C4H32Ca3O26P2 (P-1): theory against experiment

### Volume
| source | value | notes |
|---|---|---|
| r2SCAN+rVV10 | 8.61 Å³/atom | calculated |
| expt. | 8.93 Å³/atom | 150 K, diffraction |